Simulation summary

Zr<sub>2</sub>N<sub>2</sub>Te (No. 194)
functional: LDA
remark: doubtful: it includes the strain energy of another functional's geometry
energy of formation: -1.71 eV/atom

cinnabar (HgS)
functional: r2SCAN+D3(BJ)
remark: doubtful
energy of formation: -0.27 eV/atom
measured: formation enthalpy = -58 kJ/mol (at 298 K)

AgIn<sub>2</sub>PSe<sub>2</sub> (No. 119)
functional: PET-OMat-S (machine-learned potential)
energy of formation: -0.36 eV/atom

Fe<sub>8</sub>Co<sub>4</sub>PbGe<sub>3</sub> (No. 215)
functional: HSE06
energy of formation: -0.01 eV/atom

ordered ScP<sub>0.5</sub>As<sub>0.5</sub> (No. 194)
functional: r²SCAN
energy of formation: -1.63 eV/atom

NbIr2Co (Cmcm)
functional: MACE-MPA-0 (machine-learned potential)
energy of formation: -0.43 eV/atom

ZrHfCu (No. 107)
functional: WC
remark: doubtful: it includes the strain energy of another functional's geometry
energy of formation: -0.13 eV/atom

MgY2SiO6 (R-3)
functional: HSE06
remark: doubtful: it includes the strain energy of another functional's geometry
energy of formation: -3.33 eV/atom

ordered K<sub>0.5</sub>Li<sub>0.5</sub>NbO<sub>3</sub> (No. 146)
functional: LDA
energy of formation: -2.99 eV/atom

Li<sub>4</sub>MnTe<sub>4</sub> (No. 121)
functional: HSE06
energy of formation: -0.70 eV/atom

ordered Sn<sub>0.375</sub>Ge<sub>0.625</sub>S (No. 8), Cm atomic arrangement with 25% mixed pairs
functional: GGA-PBEsol
energy of formation: -0.35 eV/atom

YSc<sub>2</sub>GaN<sub>4</sub> (No. 8)
functional: r²SCAN
energy of formation: -1.58 eV/atom

Ba<sub>2</sub>IrC<sub>6</sub> (No. 225)
functional: SCAN
remark: doubtful: it includes the strain energy of another functional's geometry
energy of formation: 1.57 eV/atom

Hf<sub>2</sub>Sn<sub>3</sub>S<sub>4</sub>Se<sub>6</sub> (No. 156)
functional: rev-vdW-DF2
energy of formation: -0.84 eV/atom

Ga3AlNSb3 (Pmm2)
functional: PET-OMat-S (machine-learned potential)
energy of formation: 0.00 eV/atom

Co<sub>2</sub>PtCu<sub>8</sub> (No. 12)
functional: r²SCAN
energy of formation: 0.03 eV/atom

BaIn<sub>4</sub>Sb<sub>2</sub> (No. 12)
functional: AM05
remark: doubtful: it includes the strain energy of another functional's geometry
energy of formation: -0.27 eV/atom

RuPtPdSi<sub>3</sub> (No. 99)
functional: GGA-PBEsol
energy of formation: -0.41 eV/atom

Ba<sub>2</sub>PbS<sub>3</sub> (No. 164)
functional: LDA
energy of formation: -1.67 eV/atom

Y<sub>4</sub>AuAsSe<sub>2</sub> (No. 2)
functional: GGA-PBEsol
energy of formation: -1.53 eV/atom

Mg<sub>2</sub>Hg<sub>5</sub>Se<sub>2</sub>Te<sub>5</sub> (No. 160)
functional: r²SCAN
energy of formation: -0.48 eV/atom

Si3TeO8 (C2)
functional: HSE06
remark: doubtful: it includes the strain energy of another functional's geometry
energy of formation: -2.42 eV/atom

V<sub>2</sub>SnO<sub>6</sub> (No. 15)
functional: GGA-PBEsol
energy of formation: -2.08 eV/atom

CdSnSi2O7 (C2)
functional: GGA-PBEsol
energy of formation: -2.20 eV/atom